First-principles data

compound & lab value & theory & static dielectric constant \\
\hline
orthorhombic DyFeO3 & static permittivity 24.2 (along b, 2 K, LCR meter at 27 kHz) & BLYP & 66 \\